First-principles data

compound  symmetry  case  experiment  functional  remark  result
bronze-phase TiO2  -  (001) face, d_slab = 6.3 Å  -  PBE  -  mean distance to the nearest neighbour 1.870 Å; distance between the film's outermost nuclei 4.657 Å; shortest distance between two atoms 1.807 Å
ordered Zr0.5Ti0.5O2  -  film with its surfaces parallel to the (001) planes, thickness ≈ 8 Å, indexed as {001} in the underlying tetragonal cell, Se substituted for the outermost O  -  PBE  -  ionization energy 6.16 eV
orthorhombic CoMnAs2  Pmn21, #31  (100) face, d_slab = 6.9 Å  -  PBE  -  magnetic moment 0.75 μB per atom
alpha-Al2O3  -  -  formation enthalpy -1675.7 kJ/mol (rhombohedral, 298 K)  r2SCAN  doubtful: it includes the strain energy of another functional's geometry  formation energy -3.37 eV per atom
NaCl-type HgS  -  -  -  WC  doubtful  density of states within about 0.4 eV of the Fermi level 0.354 states/eV per atom
CaTiO3  R-3  -  CaTiO3 (Pnma): volume 11.17 Å³/atom (diffraction)  PBEsol+U  -  volume 12.2 Å³ per atom
tetragonal RuRhAl2  P4/mmm, #123  (110) face, d_slab = 6.3 Å  -  PET-OMat-S (machine-learned potential)  -  surface energy 2.05 J/m²
monoclinic MnBr2  C2/m, #12  silver-on-manganese substitution (Ag_Mn), 1 of 12 replaced  MnBr2 (P-3m1): band gap 5.1 eV (film, 2 layers, 1.7 K, scanning tunnelling spectroscopy)  rVV10  doubtful: it relaxed to a cell whose proportions differ from the given one's by over 8%  calculated widest gap near the Fermi level 1.367 eV; calculated gap between filled and empty levels 0.000 eV
orthorhombic ordered PtSi0.5Ge0.5  Pmc21, #26  -  -  PBE  doubtful: it includes the strain energy of another functional's geometry  formation energy -0.52 eV per atom
monoclinic HgP4  P21/c, #14  (010) face, d_slab = 7.8 Å  -  HSE06@PBE  -  calculated smallest direct gap 1.190 eV
InSbTe3  -  2D slab  -  PBE+D3(BJ)  doubtful: the average over energy may be far from the value at the Fermi level itself, and can even change the other way  density of states within about 0.4 eV of the Fermi level 0.167 states/eV per atom
TiCl4  C2/c  -  -  r2SCAN  doubtful  hole mass (harmonic mean over directions) 1.422 m_e
rhombohedral Zr4CN3  R-3m, #166  (11-20) face, d_slab = 6.5 Å  -  PBE  -  calculated band gap 0.00 eV
B2 CsAu  -  -  a = 4.258 Å (293 K, diffraction), density 7.065 g/cm³ (CsCl type)  r2SCAN  -  lattice constant a 4.280 Å; density 6.985 g/cm³; mean distance to the nearest neighbour 3.707 Å; mean distance from Cs to its 8 nearest neighbours 3.707 Å
orthorhombic ordered Ge0.25Si0.75O2  Cmmm, #65  neutral missing silicon atom (v_Si) (site 1 of 2), pure-element reservoirs, 24-atom supercell  -  LDA  doubtful: it includes the strain energy of another functional's geometry  formation energy 14.39 eV
W4Se5Te3  P1  neutral Se vacancy (site 3 of 5), 24-atom cell  -  rVV10  -  mean outward shift of the defect site's first shell of neighbours -0.111 Å; largest shift of a host atom 0.191 Å
β-brass (CuZn)  Pm-3m  (110) surface, 10.5 Å film  -  MACE-MPA-0 (machine-learned potential)  -  surface energy 1.04 J/m²
SrCu2Ga  R-3m  (11-20) surface, 8.4 Å film  -  PBE  -  work function 3.54 eV
orthorhombic HInO2  Pmn21, #31  (100) face, d_slab = 10.0 Å  -  MACE-MPA-0 (machine-learned potential)  -  surface energy 1.13 J/m²
trigonal CoPtCu  P3m1, #156  (11-20) face, d_slab = 4.0 Å  -  SevenNet-l3i5 (machine-learned potential)  -  surface energy 1.89 J/m²
tetragonal YIrCoSi2  I-4m2, #119  neutral hydrogen in an interstitial position (H_i), pure-element reservoirs, 25-atom supercell  -  PBE  -  formation energy 0.26 eV
TiGeO4  Cmmm  N substituting for O (next to 2 Ge and 1 Ti), 6.25% N  -  r2SCAN  -  lattice constant a 6.403 Å; lattice constant b 6.471 Å; lattice constant c 2.906 Å; mean distance from the doped site to its 3 nearest neighbours 1.974 Å; change in volume per atom 1.106 %
trigonal ordered InSe0.5S0.5  P-3m1, #164  -  -  PBE+D3(BJ)  -  electron effective mass 0.10 electron masses
Bi3Sb3SeS2Te6  Cm  -  -  PBE+D3(BJ)  -  formation energy -0.26 eV per atom
orthorhombic TiVCo2Si2  Pmn21, #31  (100) face, d_slab = 5.4 Å  -  LDA  -  work function 4.88 eV
tetragonal Hf4NbC5  I4/mmm, #139  (110) face, d_slab = 4.6 Å  -  rev-vdW-DF2  doubtful: it includes the strain energy of another functional's geometry  surface energy 2.18 J/m²
TlF  -  sheet  -  revPBE  -  electron affinity 1.90 eV
cubic SiP2  -  carbon-on-phosphorus substitution (C_P), 1 of 16 replaced  -  PBE  -  density of states within about 0.4 eV of the Fermi level 0.172 states/eV per atom
La4Sb3  I-43d  neutral La vacancy, 28-atom cell, La-rich  -  PBE  -  formation energy 1.72 eV
InGaS3  R32  (10-10) surface, 7.4 Å film  -  PET-MAD-S 1.6 (machine-learned potential)  -  surface energy 0.04 J/m²
C49 TiSi2  Cmcm  (001) surface, 8.9 Å film  -  r2SCAN  -  density of states within about 0.2 eV of the Fermi level 0.330 states/eV per atom
cubic Mg4CuAu3Sn4  P-43m, #215  -  -  PBE  doubtful  energy of mixing from MgCuSn and MgAuSn in the F-43m structure -3.531 meV/atom